First-principles data

| formula | symmetry | system | experiment | theory | remark | result |
|---|---|---|---|---|---|---|
| P4 V1 | C2/m | - | - | HSE | - | calculated band-gap energy 0.00 eV |
| Hf1 Mg1 O6 Sc2 | R3 | - | - | r2SCAN+rVV10 | - | volume per atom 11.5 Å3/atom |
| Hf2 N3 Ru1 | Immm | constrained to the Hf2NbN3 lattice | - | GGA-PBEsol | - | calculated band-gap energy 0.00 eV |
| V8Pd | I4/mmm | at 4.5 GPa | - | HISS | - | calculated band-gap energy 0.00 eV |
| Lu2 Mg1 O6 Si1 | R-3 | - | - | GGA-PBEsol | - | lowest ω_opt(Γ) (< 0 if imaginary) 90.72 cm-1; average ε_∞ 4.189; n_avg (long-wavelength limit, mean over directions) 2.047 |
| Ca1 O4 W1 | P2/c | under biaxial strain of +0.8% in the (100) plane | unstrained Ca1 O4 W1 (I41/a): static permittivity 10 (ceramic, microwave frequency, sintered 1150 C) | r²SCAN | - | static dielectric constant κ 13.8 |
| Fe4 Hf1 Si3 | P4/mmm | - | - | GGA-PBEsol | - | C33 397.2 GPa; C44 122.5 GPa; Poisson's ratio (Voigt–Reuss–Hill average) 0.276; polycrystalline P-wave velocity 6.825 km s⁻¹; shear sound speed (polycrystalline) 3.798 km s⁻¹; Debye temperature Θ_D from the average sound velocity 560.5 K |
| Ir1 Ni5 | Cmmm | under biaxial strain of -2.25% in the (010) plane | - | r²SCAN | - | lattice constant a 3.495 angstrom; length of lattice vector b 10.93 angstrom; c 3.474 angstrom; density ρ 12.15 g/cm³; mean nearest-neighbour distance 2.463 angstrom; shortest Ni–neighbor distance in the first coordination shell 2.460 angstrom |
| 2H-WS2 | - | - | band gap 1.4 eV (bulk, indirect) | DD-PBE0 | - | calculated band-gap energy 1.55 eV |
| Cd3 Pb1 S2 Te2 | P3m1 | - | - | r²SCAN | - | formation energy per atom -0.55 eV atom⁻¹ |
| Al6N2P3As | P3m1 | - | - | GGA-PBEsol | - | bulk modulus B 99 GPa |
| Al2Ge2O7 | C2/m | - | - | SevenNet-l3i5 (machine-learned potential) | - | bulk modulus B 160 GPa |
| Au1 O6 Sr2 Y1 | Fm-3m | - | - | GGA-PBEsol | doubtful | effective mass of electrons 0.47 m_0 |
| Br4 Hg1 Li2 | I-42m | - | - | M06 | - | calculated band-gap energy 4.31 eV |
| rock-salt CdSe | - | under biaxial strain of +1% in the (001) plane | unstrained CdSe (P63mc): volume 28.05 Å³/atom (diffraction) | optB86b-vdW | - | volume per atom 23.4 Å3/atom |
| K2 Li1 Sb1 | R3m | - | - | optB88-vdW | - | harmonic mean of the directional hole effective masses 0.381 m_0; G_H 8.76 GPa; VRH Young's modulus 21.67 GPa; C11 36.95 GPa; C12 10.69 GPa |